Computed values

Within DFT (r2SCAN), Ti2NbCN2 (I4/mmm) is found to have a D(E) averaged from about 0.2 eV below to about 0.2 eV above E_F of 0.339 states/eV per atom, a Hill-averaged shear modulus G_H of 206.6 GPa, an E_VRH of 503.5 GPa, a single-crystal elastic constant C11 of 560.6 GPa, a single-crystal elastic constant C12 of 211.7 GPa and a single-crystal elastic constant C13 of 121.2 GPa.
YLuV2O8 (I-4m2, #119) was studied in DFT-PBEsol, where its aggregate shear-wave velocity V_S equals 3.158 km/s and its Debye temperature from elastic constants equals 449.6 K.
Within DFT-PBEsol, SrTl (Pm-3m, #221) is found to have a crystal density of 7.441 g/cm3, a mean nearest-neighbour distance of 3.485 angstrom, an a of 4.024 angstrom and an average of the 8 shortest interatomic distances from the Sr site of 3.485 angstrom. In the lab, it shows a = 4.032 Å (CsCl type (B2), X-ray diffraction).
w-BN (at 16 GPa) was studied in DFT-PBEsol, where its Hill-averaged shear modulus G_H equals 414.9 GPa, its E_VRH equals 949.1 GPa, its single-crystal elastic constant C11 equals 1048 GPa, its single-crystal elastic constant C12 equals 184.0 GPa and its single-crystal elastic constant C13 equals 89.52 GPa. When BN (cubic, F-43m) at ambient pressure is measured, the shear modulus is 405 GPa (polycrystal, 298 K, binderless sintered, grain size 2-12 um). When BN (hexagonal, P63/mmc) at ambient pressure is measured, the Young's modulus is 84 GPa (ceramic).
ZrTi2N3 (P-3m1) was studied in DFT (r2SCAN), where its formation energy equals -1.90 eV per atom.
Within PBEsol on HSE06 bands+SOC, Li2ZrN2 (P-3m1, #164) is found to have a mobility of holes parallel to the basal plane at T = 300 K of 104.4 cm² V⁻¹ s⁻¹, a c-axis hole mobility at 300 K of 26.22 cm² V⁻¹ s⁻¹, a hole mobility at 300 K averaged over directions in the strained plane of 104.4 cm² V⁻¹ s⁻¹ and a μ_p normal to the strained plane at 300 K of 26.22 cm² V⁻¹ s⁻¹.
Cu3Au-type NbIr3 was studied in DFT-PBEsol, where its formation energy equals -0.63 eV per atom.
Within DFT-PBEsol, TiWAl2 (P4/mmm, #123) (remark: without LO-TO splitting) is found to have a maximum zone-center phonon frequency (no LO-TO splitting) of 314 cm⁻¹.
WMo2 (I4/mmm) was studied in EAM (force field), where its single-crystal elastic constant C44 equals 125.9 GPa, its Poisson's ratio (Voigt–Reuss–Hill average) equals 0.307, its longitudinal wave velocity of the polycrystalline aggregate equals 6.019 km/s, its aggregate shear-wave velocity V_S equals 3.177 km/s and its Debye temperature from elastic constants equals 421.4 K.
Within mBJ, 3C-SiC (F-43m, #216) is found to have a computed E_gap of 2.34 eV. When it is measured, the band gap is 2.2 eV (3C, bulk).
MgHgO2 (P-4m2) was studied in HSEsol, where its computed E_g^dir equals 1.144 eV.
Within DFT-PBEsol, GaAlAs2 (P3m1, #156) is found to have a lowest zone-center optical phonon frequency (negative if imaginary) of 59.87 cm⁻¹, a direction-averaged lattice contribution to the thermal conductivity at 300 K of 31.73 W m⁻¹ K⁻¹, a lattice thermal conductivity κ_⊥ (normal to c) at 300 K of 34.43 W m⁻¹ K⁻¹ and an isotopically pure lattice thermal conductivity κ_pure at 300 K, averaged over x, y and z of 32.13 W m⁻¹ K⁻¹. Experiment gives Al0.5Ga0.5As (alloy, F-43m) a thermal conductivity of 11 W/(m K) (alloy).
Within EAM (force field), L21-TiNi2Al (remark: without LO-TO splitting) is found to have a maximum zone-center phonon frequency (no LO-TO splitting) of 261 cm⁻¹.
MgCdSe2 (R-3m, #166) was studied in DFT-PBEsol (remark: doubtful), where its hole effective mass (harmonic mean over directions) equals 0.637 m₀.
Within DFT-PBEsol, delafossite AgInO2 (-1% biaxial strain in the (0001) plane) is found to have an a of 3.242 angstrom, a unit cell dimension c of 18.94 angstrom, a crystal density of 7.361 g/cm3, a mean nearest-neighbour distance of 2.092 angstrom, a min. Ag–1NN distance of 2.067 angstrom and a maximum first-shell Ag–neighbour separation r_max of 2.067 angstrom. In experiments on unstrained AgInO2 (3-layer polytype, R-3m), a = 3.276, c = 18.875 Å (powder X-ray diffraction).
Within DFT (r2SCAN), AgAl3 (I4/mmm) is found to have a Debye temperature from elastic constants of 330.0 K.